{"formula": "B2 TiNi", "sg": "Pm-3m", "case": "at 7.5 GPa", "xc": "DFT (PBE)", "volume [Å³ per atom]": 13.1, "experiment": "TiNi (P21/m) at ambient pressure: volume 13.68 Å³/atom (diffraction)"}
{"formula": "ordered Ta0.5Nb0.5Si0.5Ge0.5", "sg": "Pmm2", "case": "at 1.5 GPa", "xc": "DFT (PBEsol)", "longest distance from Si to its first shell of neighbours [Å]": 3.196, "change in volume [%]": -0.844}
{"formula": "GaBi", "sg": "Pm-3m", "xc": "r2SCAN meta-GGA", "density of states within about 0.2 eV of the Fermi level [states/eV per atom]": 0.530}
{"formula": "HfNbP2", "sg": "P-6m2", "xc": "r2SCAN meta-GGA", "density of states within about 0.4 eV of the Fermi level [states/eV per atom]": 0.406}
{"formula": "Pb3Si3Sn2", "sg": "P3m1", "xc": "DFT (PBE)", "volume [Å³ per atom]": 32.1}
{"formula": "Al2Cu4Pt", "sg": "R3m", "case": "uniaxial [0001] strain of +0.8%", "xc": "DFT (PBE)", "density of states within about 0.2 eV of the Fermi level [states/eV per atom]": 0.335, "energy relative to the unstrained cell [meV/atom]": 0.552, "uniaxial stress, positive in tension [GPa]": 1.414}
{"formula": "Si4TaTi3", "sg": "Pmmm", "xc": "DFT-LDA", "density of states within about 0.2 eV of the Fermi level [states/eV per atom]": 0.577}
{"formula": "BaCdBiF", "sg": "P4/nmm", "case": "+2% uniaxial strain along [001]", "xc": "DFT (PBE)", "lowest optical phonon at the zone centre (negative if imaginary) [cm⁻¹]": 28.45}
{"formula": "Ni2In-type Mg2Sn", "sg": "P6_3/mmc", "xc": "revPBE", "theoretical band gap [eV]": 0.00, "experiment": "Mg2Sn (Fm-3m): band gap 0.36 eV (indirect)"}
{"formula": "InAlO3", "sg": "R3c", "case": "+1.5% uniaxial strain along [1-100]", "xc": "DFT (PBEsol)", "electron effective mass [electron masses]": 0.28}
{"formula": "Hf2NbO6", "sg": "P-3m1", "xc": "MACE-MPA-0 (machine-learned potential)", "shear modulus (Hill average) [GPa]": 101.2, "Young's modulus (Hill average) [GPa]": 269.9, "elastic constant C11 [GPa]": 414.0, "elastic constant C12 [GPa]": 180.4, "elastic constant C13 [GPa]": 234.0, "elastic constant C33 [GPa]": 324.7}
{"formula": "Bi2MgZr", "sg": "R-3m", "xc": "DFT-LDA", "volume [Å³ per atom]": 26.3}
{"formula": "GeNiPdSi", "sg": "Pm", "case": "at 9 GPa", "xc": "WC", "volume [Å³ per atom]": 13.3}
{"formula": "Co2NiRu2Si10", "sg": "Cm", "case": "+3% (001) biaxial strain, out-of-plane dimension fixed", "xc": "DFT (PBEsol)", "mean distance to the nearest neighbour [Å]": 2.366, "shortest distance from Co to its first shell of neighbours [Å]": 2.343, "longest distance from Co to its first shell of neighbours [Å]": 2.401}
{"formula": "Ge2PbSn", "sg": "R3m", "case": "uniaxial [0001] strain of +0.5%", "xc": "DFT (PBE)", "mean transverse strain [%]": -0.107}
{"formula": "C2NbZr", "sg": "R-3m", "xc": "LDA (VWN)", "density of states at the Fermi level [states/eV per atom]": 0.326, "mean Fermi velocity [10⁵ m/s]": 6.797}
{"formula": "NiAs-type MnSe", "xc": "DFT-LDA", "lowest optical phonon at the zone centre (negative if imaginary) [cm⁻¹]": 111.9}
{"formula": "O4SiTi", "sg": "Cmmm", "case": "ε_biax = -2.25% in the (010) plane", "xc": "GW (G0W0@PBE)", "theoretical smallest direct gap [eV]": 2.839}
{"formula": "RbTlSnF6", "sg": "P3m1", "xc": "DFT (PBE)", "bulk modulus [GPa]": 19}
{"formula": "cinnabar HgTe", "sg": "P3_121", "xc": "DFT (PBE)", "energy relative to the P3221 structure [meV/atom]": -0.12}
{"formula": "P8Si3Zr3", "sg": "P-6", "case": "at 20 GPa", "xc": "DFT (PBEsol)", "density [g/cm³]": 4.928, "mean distance to the nearest neighbour [Å]": 2.285, "shortest distance from P to its first shell of neighbours [Å]": 2.073, "longest distance from P to its first shell of neighbours [Å]": 3.217, "change in volume [%]": -22.09}
{"formula": "GaN", "case": "2D sheet", "xc": "DFT (PBE)", "ionization energy [eV]": 5.30}
{"formula": "HfO6PbRu2", "sg": "P4/mmm", "xc": "DFT-LDA", "formation energy [eV per atom]": -1.62}
{"formula": "CHf2N2Zr", "sg": "I4mm", "xc": "DFT (PBE)", "remark": "doubtful: it includes the strain energy of another functional's geometry", "formation energy [eV per atom]": -1.65}